Calculated properties

Cd2SSe in R3m by MACE-MPA-0 (machine-learned potential) => volume 28 Å³ per atom
ordered Sc0.25In0.25Al0.5N in P2/m, -1% biaxial strain in the (001) plane by PBE => volume 10 Å³ per atom
Ti3Mo3Si5 in Cm by AM05 => volume 15 Å³ per atom
Nb3Mo3Al2 in Pmm2 by PBE => volume 16 Å³ per atom
RuCuAl4 in P4/mmm, +1.5% biaxial strain in the (110) plane by PET-OMAD-S (machine-learned potential) => volume 17 Å³ per atom
Mo5As4 in I4/m by PET-OMAD-S (machine-learned potential) => volume 17 Å³ per atom
AuAg3 in P63/mmc by PBE => volume 18 Å³ per atom
BaCaNb2O6 in P4/mmm by PBEsol => volume 13 Å³ per atom
palladium (Pd), at 10 GPa by PBE => volume 15 Å³ per atom [observed: Pd (Fm-3m) at ambient pressure: volume = 14.71 Å³/atom (diffraction)]
NaBiTi2O6 in R3, -0.8% uniaxial strain along [0001] by r2SCAN => volume 12 Å³ per atom
Au5Ga in R32, +2% biaxial strain in the (11-20) plane by PBEsol => volume 17 Å³ per atom
SrMn2Sb2O8 in R-3 by PBE+U => volume 15 Å³ per atom
MoReS4 in P-6m2 by rev-vdW-DF2 => volume 18 Å³ per atom
Nd2Ir2O7 in Fd-3m by SevenNet-l3i5 (machine-learned potential) => volume 13 Å³ per atom
ordered W0.75Mo0.25O3 in Pmm2 by PBEsol => volume 14 Å³ per atom
ordered Sn0.25Si0.75 in R3m, +4.5% biaxial strain in the (0001) plane by SevenNet-0 (machine-learned potential) => volume 25 Å³ per atom
LiMnCrF6 in P42nm by PBE+U => volume 12 Å³ per atom
Sc2S2Se in I-4m2 by MACE-MPA-0 (machine-learned potential) => volume 24 Å³ per atom
GeSSe in P1 by PET-OMat-S (machine-learned potential) => volume 28 Å³ per atom
RuCo2PdSi8 in Pmmm, at 8 GPa by PBEsol => volume 13 Å³ per atom
ordered Si0.5Ge0.5 in Imm2 by MACE-MPA-0 (machine-learned potential) => volume 22 Å³ per atom
Cd2HgZn3S6 in P3m1 by r2SCAN => volume 22 Å³ per atom
Ti8Fe7Al15 in Imm2 by PBE => volume 14 Å³ per atom
ZrAlN2 in P-3m1 by SevenNet-l3i5 (machine-learned potential) => volume 11 Å³ per atom
AlB5N6 in Amm2 by PBE+D3(BJ) => volume 10 Å³ per atom
PdPtSe4O10 in P-1, +1.6% uniaxial strain along [001] by rVV10 => volume 15 Å³ per atom
SrZrPt2Ga2 in Imm2, at 0.5 GPa by PET-OMAD-S (machine-learned potential) => volume 20 Å³ per atom
CuBiOTe in P4/nmm, -1% biaxial strain in the (100) plane by PBEsol => volume 19 Å³ per atom
TiMo3S8 in P-6m2, -2% biaxial strain in the (0001) plane by rev-vdW-DF2 => volume 18 Å³ per atom
NaBiO2 in R-3m by SevenNet-l3i5 (machine-learned potential) => volume 15 Å³ per atom [observed: NaBiO2 (C2/c): volume = 15.60 Å³/atom (diffraction)]
Sr2SbNbO6 in P4/mmm by PET-OMat-S (machine-learned potential) => volume 15 Å³ per atom
AgS in F-43m by PBE => volume 23 Å³ per atom